[MS-PBEl] SnVS3Se (space group P3m1), on the lattice of SnTaS3Se: total magnetic moment per atom = 0.17 Bohr magnetons per atom
[r2SCAN+rVV10] Hf3BN2 (space group Immm, no. 71): atomic volume = 12.2 Å³/atom
[hybrid DFT (HSE06)] Ni2CuSn (space group I4/mmm, no. 139), under biaxial strain of -1% in the (001) plane (remark: doubtful: it relaxed to a cell whose proportions differ from the given one's by over 8%): atomic volume = 12.9 Å³/atom; vs lab value: unstrained Ni2CuSn (Fm-3m): volume = 13.05 Å³/atom (diffraction)
[DFT (r2SCAN)] Ruddlesden–Popper K2SrTa2O7 (remark: without LO-TO splitting): highest-frequency Γ mode without LO–TO splitting = 810 cm^-1
[PET-OMAD-S (machine-learned potential)] Ba2SiAl (space group R3m): E_f = -0.34 eV/atom
[PBEsol+DMFT] Ti2Ir2BiSb (space group P-4m2, no. 115), fixed Hf2Ir2BiSb cell: max. long-lived d moment (PM state) = 0.040 Bohr magnetons, max. d-shell μ_inst = 1.581 Bohr magnetons
[hybrid DFT (HSE06)] Mg2C (space group Fm-3m), -1.5% biaxial strain in the (001) plane: calculated E_gap = 1.36 eV
[PET-OMat-S (machine-learned potential)] ZrRhAs (space group F-43m, no. 216): E_f = -1.01 eV/atom
[DFT (PBEsol)] BeCdGe2As4 (space group I-4, no. 82): bulk modulus K = 67 GPa
[OFR2] TaMo5 (space group P-3m1): atomic volume = 15.8 Å³/atom
[hybrid DFT (HSE06)] Mg2BeHgZn2TeS5 (space group P1, no. 1): calculated E_gap = 2.50 eV
[hybrid DFT (HSE06)] InAl2PSb2 (space group Imm2): atomic volume = 27.8 Å³/atom
[r2SCAN+rVV10] NiCu2Sn4 (space group C2/m, no. 12), uniaxial strain ε = +2% along [001]: atomic volume = 18.8 Å³/atom
[DFT (PBEsol)] V3Mn2Pd (space group P4/mmm, no. 123): DOS within ~0.4 eV of E_F = 0.786 states/eV per atom, maximum zone-centre vibrational frequency of the computational cell = 352.6 cm^-1
[DFT (r2SCAN)] IrNi2InB (space group P4/mmm, no. 123): E_f = -0.21 eV/atom
[r2SCAN+rVV10] CaNiAg4 (space group P-6m2, no. 187): calculated E_gap = 0.00 eV